DFT results

[PBEsol] AlAs4Ga4P (No. 119): hole mass (harmonic mean over directions) = 0.133 m_e
[EAM (force field)] Mo3TaW4 (No. 65), [010] axis strained uniaxially by -1%: energy relative to the unstrained cell = 1.735 meV/atom, uniaxial stress, positive in tension = -3.457 GPa
[PBEsol] CuInNi (No. 156), at 10 GPa: density of states within about 0.4 eV of the Fermi level = 0.475 states/eV per atom
[rev-vdW-DF2] C3Ge3Sn2 (No. 156), [0001] axis strained uniaxially by +1.2%: mean transverse strain = -0.041 %
[SCAN] β-tritin tetranitride, biaxial ε_∥ = -2%, (0001) plane: energy relative to the unstrained cell = 10.14 meV/atom, mean in-plane stress, positive in tension = -4.726 GPa
[PBEsol] Ag2BiGaO4 (No. 164): bulk modulus = 110 GPa
[HSE06@PBE] WMoO4 (P-6m2), -3% biaxial strain in the (0001) plane, other dimensions held: computed smallest direct gap = 2.262 eV
[PBEsol] NiZn2O3 (Cm) (remark: not the ground state): largest spin moment on one atom = 1.316 μB
[PBEsol] WTe2, sheet, +1% uniaxial strain in its plane, at right angles to a shortest lattice vector: lattice constant a = 3.415 Å, lattice constant b = 6.303 Å, mean distance to the nearest neighbour = 2.728 Å, height between the outermost atoms = 4.149 Å, shortest distance from W to its first shell of neighbours = 2.689 Å, longest distance from W to its first shell of neighbours = 2.835 Å
[BLYP] GeOHCl (Pmm2): volume = 17 Å³ per atom
[PBE] InN2Y (No. 129), biaxial ε_∥ = -0.75%, (001) plane: volume = 14 Å³ per atom
[rVV10] Ge4SeSnTe4 (No. 8), biaxial ε_∥ = -1%, (100) plane: volume = 29 Å³ per atom
[PBEsol+U] Hg2STe (P4/mmm): volume = 24 Å³ per atom
[PET-MAD-S 1.6 (machine-learned potential)] Ag2AlGaS4 (No. 82): shear modulus (Hill average) = 20.45 GPa, Young's modulus (Hill average) = 55.33 GPa, elastic constant C11 = 84.33 GPa, elastic constant C12 = 55.42 GPa, elastic constant C13 = 53.75 GPa, elastic constant C33 = 72.02 GPa
[PBEsol] AlAs6In5 (No. 8), uniaxial strain ∥ [010]: -3%, transverse dimensions constant: computed band gap = 0.0 eV
[PBE] AsClFe2, ultrathin sheet, +1.6% uniaxial strain along the shortest lattice vector, other dimensions fixed (remark: doubtful): work function = 5.1 eV
[r2SCAN] SSn3Te2 (No. 156), P3m1 configuration, 17% heteroatomic pairs (remark: doubtful: it includes the strain energy of another functional's geometry): formation energy = -0.3 eV per atom
[PBE] Ge2Si3Sn (No. 156), biaxial ε_∥ = +1.2%, (10-10) plane: volume = 25 Å³ per atom
[PBE] CdLi2P2Zn (No. 160), [1-100] axis strained uniaxially by -1.5%: lattice constant a = 4.158 Å, lattice constant c = 20.70 Å, density = 4.038 g/cm³, mean distance to the nearest neighbour = 2.513 Å, shortest distance from Li to its first shell of neighbours = 2.493 Å, longest distance from Li to its first shell of neighbours = 2.983 Å
[PBE] SnC (tin monocarbide) (No. 156): hole mass (harmonic mean over directions) = 0.208 m_e
[rev-vdW-DF2] PbO (plumbous oxide) (No. 31), biaxial ε_∥ = -0.8%, (010) plane: lattice constant a = 3.500 Å, lattice constant b = 6.090 Å, lattice constant c = 3.542 Å, density = 9.818 g/cm³, mean distance to the nearest neighbour = 2.251 Å, shortest distance from Pb to its first shell of neighbours = 2.251 Å; vs lab value: unstrained PbO (red, tetragonal, P4/nmm): density = 9.27 g/cm³ (high purity, occluded air removed in vacuo)
[PBEsol] NiMo2 (P-3m1): lowest optical phonon at the zone centre (negative if imaginary) = 60.13 cm⁻¹
[r2SCAN] AsBrNaY (No. 160), at 8 GPa: computed smallest direct gap = 2.203 eV
[PBE] BiLiO2 (No. 166): hole mass (harmonic mean over directions) = 1.239 m_e
[MACE-MPA-0 (machine-learned potential)] BaSeO4 (barium selenate) (No. 216): volume = 19 Å³ per atom; vs lab value: BaSeO4 (Pnma): volume = 15.65 Å³/atom (diffraction)
[HSEsol] Sb2Te3 (diantimony tritelluride) (No. 166), at 2 GPa: computed band gap = 0.0 eV; vs lab value: Sb2Te3 (tetradymite, R-3m) at ambient pressure: band gap = 0.3 eV (298 K)
[PBE] VNbCB (R3m): density = 6.530 g/cm³, mean distance to the nearest neighbour = 2.161 Å, lattice constant a = 3.109 Å, lattice constant c = 15.19 Å, mean distance from the B site to its 6 nearest neighbours = 2.221 Å
[LAK] NbSSe3W (No. 156) (remark: doubtful: it includes the strain energy of another functional's geometry): formation energy = -0.7 eV per atom
[r2SCAN] Al2CaO6Ti (No. 155) (remark: doubtful): electron effective mass = 2.06 electron masses
[AM05] CuGe2 (No. 140), initial structure: Fmmm: density of states within about 0.2 eV of the Fermi level = 0.350 states/eV per atom
[PBEsol] AlNTi3 (No. 221), [110] axis strained uniaxially by +3%: computed band gap = 0.0 eV
[PBE] BiKTe2 (No. 166): computed band gap = 1.1 eV